vdW-DF run on mercuric fluoride (1 1 0) (Fm-3m), slab thickness = 9.8 Å finished: IP = 7.38 eV
TM run on silver tricyanomethanide (Ima2), Cl_Ag, 1 out of 4 finished: calculated largest gap near EF = 2.261 eV, calculated gap between the highest occupied and lowest unoccupied levels = 2.261 eV
DFT (PBEsol) run on Cu4Al7NiO16 (P2/m), well-separated dopants (remark: doubtful: the cells may differ in a second way, such as a distortion that only some of them made, so their differences needn't come from the stated change) finished: energy of the pair relative to the two isolated defects = 0.073 eV
DFT (PBEsol) run on tetragonal rutile tin dioxide (1 0 1), slab thickness = 5.3 Å finished: IP = 7.39 eV; vs lab value: SnO2 (rutile, P42/mnm): ionisation energy = 8.5 eV
EAM (force field) run on Ti2TaMo3 (P4mm) finished: G_Hill = 83.46 GPa, aggregate Young's modulus Y (VRH) = 218.2 GPa, C11 = 284.3 GPa, C12 = 145.9 GPa, C13 = 146.5 GPa, C33 = 254.6 GPa
N12 run on Hf4Zr3N8 (C2/m) finished: DOS within ~0.4 eV of EF = 0.208 states/eV per atom
DFT (PBEsol) run on AuCu2In4 (1 0 0) (C2/m), slab thickness = 3.6 Å finished: work function Φ = 4.01 eV
r2SCAN meta-GGA run on Ni2Si (Pnma), Cu substituting for Ni (site 1 of 2), 1 in 16 finished: substitutional energy = 0.77 eV
PET-OMat-S (machine-learned potential) run on Sr4Ag2Cu2BiAs3 (Imm2) finished: formation energy per atom = -0.68 eV per atom
BEEF-vdW run on SrLaCu2Ga12 (I4/mmm) finished: calculated VBM–CBM gap = 0.00 eV
r2SCAN meta-GGA run on Nb2Al3 (C2/m) finished: DOS within ~0.2 eV of EF = 0.420 states/eV per atom
HSE06 hybrid DFT run on In5AlP2As4 (Cm), neutral V_P (next to 4 In), 36-atom supercell finished: calculated largest gap near EF = 0.440 eV, calculated gap between the highest occupied and lowest unoccupied levels = 0.000 eV